DFT results

Q: What does r²SCAN give for KCuO2 in Cmcm?
A: The r2SCAN band gap without spin-orbit coupling is 1.27 eV.

Q: What does r²SCAN give for C24H35I2NO5 in P1?
A: The r2SCAN band gap without spin-orbit coupling is 3.69 eV.

Task: estimate the r²SCAN result for GaSr2SiP in P21/m.
Answer: r2SCAN band gap without spin-orbit coupling 0.15 eV

Q: What does r²SCAN give for BiSnSr2P in P21/m?
A: The r2SCAN band gap without spin-orbit coupling is 0.47 eV.

Q: What does r²SCAN give for AuCa2Sb in Fm-3m?
A: The r2SCAN band gap without spin-orbit coupling is 0.48 eV.

Q: What does r²SCAN give for Sn3Na4S8 in C2/c?
A: The r2SCAN band gap without spin-orbit coupling is 2.15 eV.

Task: estimate the r²SCAN result for Rb3PaTe4 in Cmmm.
Answer: r2SCAN band gap without spin-orbit coupling 0.83 eV

Task: estimate the r²SCAN result for MgSeO3·2H2O in P21/c.
Answer: r2SCAN band gap without spin-orbit coupling 5.34 eV

Task: estimate the r²SCAN result for Bi25GaO39 in P1.
Answer: r2SCAN band gap without spin-orbit coupling 2.77 eV

Q: What does r²SCAN give for La5NaS8 in I-4?
A: The r2SCAN band gap without spin-orbit coupling is 2.33 eV.

Q: What does r²SCAN give for NbCs2O4H in Cmc21?
A: The r2SCAN band gap without spin-orbit coupling is 4.46 eV.

Task: estimate the r²SCAN result for Rb3SBr in Pnma.
Answer: r2SCAN band gap without spin-orbit coupling 2.20 eV

Task: estimate the r²SCAN result for C12H4F6 in C2/c.
Answer: r2SCAN band gap without spin-orbit coupling 4.06 eV

Q: What does r²SCAN give for Rh2CaTeO6 in R3?
A: The r2SCAN band gap without spin-orbit coupling is 0.86 eV.

Q: What does r²SCAN give for ZnYCsBr6 in P312?
A: The r2SCAN band gap without spin-orbit coupling is 3.98 eV.

Task: estimate the r²SCAN result for CeK3Br7 in Cm.
Answer: r2SCAN band gap without spin-orbit coupling 0.60 eV

Task: estimate the r²SCAN result for PtNiLi4O6 in C2.
Answer: r2SCAN band gap without spin-orbit coupling 1.02 eV

Q: What does r²SCAN give for K3Y(BO3)2 in Pnnm?
A: The r2SCAN band gap without spin-orbit coupling is 3.75 eV.

Q: What does r²SCAN give for In2Na2Te3Se in C2?
A: The r2SCAN band gap without spin-orbit coupling is 1.82 eV.

Q: What does r²SCAN give for Ca(AsF6)F in P-1?
A: The r2SCAN band gap without spin-orbit coupling is 5.87 eV.

Task: estimate the r²SCAN result for RbTiO(PO4) in Pna21.
Answer: r2SCAN band gap without spin-orbit coupling 3.55 eV
When RbTiO(PO4) (Pna21) is measured, the optical gap is 3.44 eV (along a, polarized transmission).

Task: estimate the r²SCAN result for Mg3Na2Cl8 in R-3m.
Answer: r2SCAN band gap without spin-orbit coupling 5.96 eV

Task: estimate the r²SCAN result for SeICl in P1.
Answer: r2SCAN band gap without spin-orbit coupling 1.09 eV

Q: What does r²SCAN give for AlInZn3O6 in R3m?
A: The r2SCAN band gap without spin-orbit coupling is 1.87 eV.